[DFT (r2SCAN)] elpasolite cesium sodium yttrium fluoride: volume = 18 A^3/atom
[DFT (r2SCAN)] hexagonal LiNb3O2N2 in P63/mmc: volume = 10 A^3/atom
[DFT (r2SCAN)] orthorhombic YbPdIn2 in Cmcm: volume = 22 A^3/atom
[DFT (r2SCAN)] monoclinic LiBeBO3 in Cc: volume = 7 A^3/atom [experiment: LiBeBO3 (P-1): volume = 8.54 Å³/atom (293 K, diffraction)]
[DFT (r2SCAN)] monoclinic Na4CoO4F in C2/m: volume = 13 A^3/atom
[DFT (r2SCAN)] rhombohedral SiO2N in R3: volume = 15 A^3/atom
[DFT (r2SCAN)] Ca3Ni5Ga in P-1, no spin: volume = 16 A^3/atom
[hybrid DFT (HSE06)] monoclinic NaPbNbTcO6 in Cm: volume = 12 A^3/atom
[r2SCAN+rVV10] WOF3 in P42/mnm: volume = 13 A^3/atom
[DFT (r2SCAN)] rhombohedral Zn2AuGaO4 in R3m: volume = 12 A^3/atom
[r2SCAN+rVV10] SrSbAs in P21/m: volume = 29 A^3/atom
[hybrid DFT (HSE06)] trigonal magnesium antimonate in P-31m: volume = 12 A^3/atom [experiment: MgSb2O6 (P42/mnm): volume = 10.97 Å³/atom (diffraction)]
[hybrid DFT (HSE06)] tetragonal Cs2AgCuCl6 in I4/mmm: volume = 29 A^3/atom
[r2SCAN+U] orthorhombic RuVO5 in Cmc21: volume = 15 A^3/atom
[DFT (r2SCAN)] hexagonal Ca2YN2 in P63/mmc: volume = 20 A^3/atom
[DFT (r2SCAN)] monoclinic InTa9O24 in C2/c: volume = 13 A^3/atom